First-principles data

B2 ScAl (Pm-3m), +2.4% biaxial strain in the (001) plane by PBEsol -> computed band gap 0.00 eV
SnCs2Br2I4 (Imm2), +0.8% uniaxial strain along [001] by PBE -> computed band gap 0.51 eV [experiment: SnCs2Br2I4 (alloy, Fm-3m): band gap 1.4 eV (film, from diffuse reflectance spectra)]
B4 ZnO by LDA -> computed band gap 0.67 eV [experiment: band gap 3.3 eV (adamantine, 300 K)]
BaS2 (Cmmm) by GW (G0W0@PBE) -> computed band gap 2.33 eV [experiment: BaS2 (C2/c): band gap 2.72 eV (nanostructure, diffuse reflectance)]
VInMg2O6 (Cc), +2% biaxial strain in the (001) plane by r2SCAN -> computed band gap 2.20 eV
BiSbAs2O8 (Pm), +3% uniaxial strain along [001] by HSE06@PBE -> computed band gap 4.34 eV
AlGa2N2As (P3m1), on the lattice of Ga2AlN2P by PBEsol -> computed band gap 0.00 eV
LiBaF3 (Pm-3m), +1.5% shear strain between [110] and [001] by HSE06@PBE -> computed band gap 8.86 eV [experiment: unstrained LiBaF3 (Pm-3m): optical gap 10.08 eV (single crystal, VUV absorption edge)]
rhombohedral Bi by AM05 -> computed band gap 0.00 eV [experiment: smallest direct gap 0.01 eV (semimetal, gap at L point, approximate)]
ZrHf (R-3m) by LDA -> computed band gap 0.00 eV
MnLaSbO (P4/nmm) by LDA (remark: not the ground state) -> computed band gap 0.00 eV
RuGe (Pm-3m), -1.2% uniaxial strain along [001] by LDA -> computed band gap 0.00 eV [experiment: unstrained RuGe (B20 cubic, P213): band gap 0.15 eV (ceramic, electrical resistivity)]
MoWS2Se2 (P-3m1), -1% uniaxial strain along [1-100] by r²SCAN+D3(BJ) -> computed band gap 0.57 eV [experiment: MoWS2Se2 (alloy, P63/mmc): optical gap 1.74 eV (nanostructure, UV-Vis absorbance)]
4H-SiC (P6_3mc), +3.6% biaxial strain in the (0001) plane by GFN1-xTB (tight binding) -> computed band gap 2.38 eV [experiment: unstrained SiC (4H, P63mc): band gap 3.3 eV (approximate)]
NiRu3 (P-6m2), +2% biaxial strain in the (0001) plane by WC -> computed band gap 0.00 eV
Mo3WO12 (Pm), -1.5% biaxial strain in the (001) plane, other dimensions held by HSE06@PBE -> computed band gap 2.68 eV